First-principles data

1. half-Heusler YNiSb, at a pressure of 1.5 GPa: DFT (PBEsol) lattice parameter a 6.241 Å, density 7.359 g/cm³, average nearest-neighbor distance ⟨d_NN⟩ 2.702 Å, minimum distance from Y to its nearest neighbors 2.702 Å, maximum first-shell bond length around yttrium 2.702 Å, ΔV/V_0 -1.400 % [measured: YNiSb (F-43m) at ambient pressure: a = 6.312 Å (diffraction)]